Calculated properties

Crystal	Symmetry	Case	expt.	Method	Remark	E_f [eV per atom]
AlMnNiSi	F-43m, no. 216	-	-	PBEsol	doubtful: it includes the strain energy of another functional's geometry	-0.45
K8P5Sb	Amm2, no. 38	-	-	PBE	-	-0.38
AlNi5	C2/m	-	-	PBE	-	-0.27
In2STe	-	2D sheet	-	r²SCAN+D3(BJ)	doubtful: it includes the strain energy of another functional's geometry	-0.52
Br2N2NbSc	Pmm2, no. 25	-	-	LAK	doubtful: it includes the strain energy of another functional's geometry	-1.65
WC-type NbN	P-6m2	-	NbN (ε, hexagonal, P63/mmc): formation enthalpy = -234 kJ/mol	PBEsol	-	-1.37
Rb2BiAsO6	Fm-3m	-	-	MACE-MPA-0 (machine-learned potential)	-	-1.23
Ge2S2Sb2Se3	Cm, no. 8	-	-	MACE-MPA-0 (machine-learned potential)	-	-0.20
In4AlAs2P2Sb	C2	-	-	PBEsol	-	-0.22
Pb2Se3Sn	I4/mmm, no. 139	-	-	MACE-MPA-0 (machine-learned potential)	-	-0.53
InGa3SbAs3	Amm2	-	-	PBE	-	-0.22
GeSi2C2	R3m	-	-	SevenNet-l3i5 (machine-learned potential)	-	0.20
PbSeSnTe	P4/nmm, no. 129	-	-	PBE	doubtful: it includes the strain energy of another functional's geometry	-0.41
OsPt4	R-3m, no. 166	-	-	LDA	doubtful: it includes the strain energy of another functional's geometry	0.04
SSe2Th	Pm, no. 6	-	-	r²SCAN+D3(BJ)	-	-1.67
rock-salt CNb	-	-	formation enthalpy = -33.6 kcal/mol, or -0.729 eV/atom (NaCl type, 298 K)	PET-OMAD-S (machine-learned potential)	-	-0.63
SnGe3O8	P2	-	-	SevenNet-l3i5 (machine-learned potential)	-	-1.56
AuGe4Rb3	Pmmn, no. 59	-	-	r2SCAN	doubtful: it includes the strain energy of another functional's geometry	-0.32
AsGaIn2P2	Cm, no. 8	-	-	PBE	doubtful: it includes the strain energy of another functional's geometry	-0.27
MgN2Si	R-3m, no. 166	-	-	LDA	doubtful: it includes the strain energy of another functional's geometry	-1.32
ZrTiO4	P2/c	-	ZrTiO4 (alloy, Pbcn): formation enthalpy = -2024 kJ/mol, or -3.496 eV/atom (298.15 K, oxide-melt solution calorimetry)	MACE-MPA-0 (machine-learned potential)	-	-3.34
nickeline (NiAs)	P63/mmc	-	formation enthalpy = -0.373 eV/atom (hexagonal, 298 K)	LDA	doubtful: it includes the strain energy of another functional's geometry	-0.33
STe2	C2, no. 5	-	-	MACE-MPA-0+D3(BJ) (machine-learned potential)	doubtful: this method may have relaxed the cell to another structure than the given one	0.02
AlB5N6	Cm, no. 8	-	-	rev-vdW-DF2	-	-1.18